Computed values

* SrIr2Si2 in I4/mmm, No. 139: DFT-r2SCAN volume per atom 17.8 Å³/atom
* Rb(O2)3F2 in C2/m, No. 12: r2SCAN+rVV10 volume per atom 15.8 Å³/atom
* KAl2O2(PO4) in C2/c: DFT-r2SCAN volume per atom 12.6 Å³/atom
* NaNd(SO4)2 in P-1: DFT-r2SCAN volume per atom 12.8 Å³/atom; vs observed: volume 13.00 Å³/atom (diffraction)
* Ta2V3Ge in R-3m, No. 166: DFT-r2SCAN volume per atom 14.9 Å³/atom
* Mg2AgAu2 in C2/m, No. 12: DFT-r2SCAN volume per atom 17.5 Å³/atom
* C16H38I2N4O2 in P-1: r2SCAN+rVV10 volume per atom 8.7 Å³/atom
* Ca2Ru2Si2C in C2/m, No. 12: DFT-r2SCAN volume per atom 17.3 Å³/atom
* Ca2CoZrO6 in P21/c, No. 14: r2SCAN+U volume per atom 11.4 Å³/atom
* Mg9Ni4In11 in Cmmm, No. 65: DFT-r2SCAN volume per atom 19.8 Å³/atom
* Sr2MnPt3Sb4 in P-4m2: DFT-r2SCAN volume per atom 23.6 Å³/atom
* LuOs2Al10 in Cmcm, No. 63: DFT-r2SCAN volume per atom 16.0 Å³/atom; vs observed: volume 16.17 Å³/atom (293 K, diffraction)